DFT results

crystal; space group; case; measured; functional; remark; result
BaCaSn; No. 62; -; -; HSE06; -; calculated lowest direct band-gap energy E_dir 0.676 eV
Fr2RbSb; No. 194; (0001)-oriented surface, 6.0 Å thick layer; -; HSE06; -; calculated lowest direct band-gap energy E_dir 0.774 eV
AsCsZn; No. 187; -; -; r2SCAN+SOC; -; calculated lowest direct band-gap energy E_dir 0.734 eV
Sr4O3F2; C2/m; (001) surface, 15.3 Å film; -; EV93; -; calculated lowest direct band-gap energy E_dir 2.701 eV
CuH2K; No. 12; (1 1 0)-oriented surface, 4.2 Å thick layer; -; HSE06; -; calculated lowest direct band-gap energy E_dir 2.920 eV
chalcopyrite As2BeGe; -; -; -; r²SCAN; -; calculated lowest direct band-gap energy E_dir 1.383 eV
alpha-OsP4; -; (0 1 0)-oriented surface, 18.7 Å thick layer; bulk OsP4 (h, triclinic, P-1): band gap 0.6 eV (powder, 450 to 500 K, thermal gap, twice the resistivity activation energy, resistivity vs temperature); HSE06; -; calculated lowest direct band-gap energy E_dir 1.142 eV
CdO3Sn; No. 161; (11-20)-oriented surface, 5.5 Å thick layer; bulk CdO3Sn (Pnma): band gap 3.0 eV (powder); HSE06; -; calculated lowest direct band-gap energy E_dir 2.377 eV
Ga2Se5; No. 12; -; -; HSE12s; -; "calculated lowest direct band-gap energy E_dir 2.364 eV; mh* (harmonic average over directions) 0.452 m_0"
CoPSe; No. 61; (0 0 1)-oriented surface, 16.6 Å thick layer; -; HSE06; -; calculated lowest direct band-gap energy E_dir 1.486 eV
AsGa2N; No. 160; (11-20)-oriented surface, 7.2 Å thick layer; -; LDA; -; calculated lowest direct band-gap energy E_dir 0.609 eV
CdMg2O4Zn; No. 156; (11-20)-oriented surface, 6.7 Å thick layer; -; r²SCAN; -; calculated lowest direct band-gap energy E_dir 2.037 eV
O6Pd2Zr; No. 162; (11-20)-oriented surface, 5.1 Å thick layer; -; AM05; -; calculated lowest direct band-gap energy E_dir 0.599 eV
Ca2HfPbO6; P21/c; -; -; HISS; -; "calculated lowest direct band-gap energy E_dir 5.148 eV; mh* (harmonic average over directions) 0.899 m_0"
Mo2Se4Te2W; No. 8; two-dimensional structure, number of layers: 1; -; HSE06+D3(BJ); -; calculated lowest direct band-gap energy E_dir 1.786 eV
CdHgMg2Se4; No. 8; (0 1 0)-oriented surface, 4.3 Å thick layer; -; HISS+SOC; -; calculated lowest direct band-gap energy E_dir 3.361 eV
AgCl6InK; No. 5; (1 0 0)-oriented surface, 13.8 Å thick layer; -; TM; doubtful: the gap is so narrow that the bands may be crossed or inverted; calculated lowest direct band-gap energy E_dir 0.059 eV
Cd3Se2Te3Zn2; No. 44; (1 0 0)-oriented surface, 8.7 Å thick layer; -; HISS; -; calculated lowest direct band-gap energy E_dir 2.431 eV
corundum-type In2O3; No. 167; (0001)-oriented surface, 7.3 Å thick layer; bulk In2O3 (Ia-3): band gap 2.61 eV; GW (G₀W₀@r2SCAN); -; calculated lowest direct band-gap energy E_dir 3.587 eV
HfSHBr; R3m; sheet, 2 layers; -; HSE06+D3; -; "calculated lowest direct band-gap energy E_dir 1.732 eV; mh* (harmonic average over directions) 0.547 m_0"
AgAsLi2S4; No. 121; -; -; sX-LDA; -; calculated lowest direct band-gap energy E_dir 2.730 eV
As2LaLi3; No. 164; (10-10)-oriented surface, 11.2 Å thick layer; -; HSE06; -; calculated lowest direct band-gap energy E_dir 0.983 eV
B2O9S2; No. 5; two-dimensional structure, number of layers: 3; -; HSE06+D3; -; calculated lowest direct band-gap energy E_dir 9.476 eV
Br4K2Sn; No. 12; (1 0 0)-oriented surface, 12.4 Å thick layer; -; HSEsol; -; calculated lowest direct band-gap energy E_dir 3.720 eV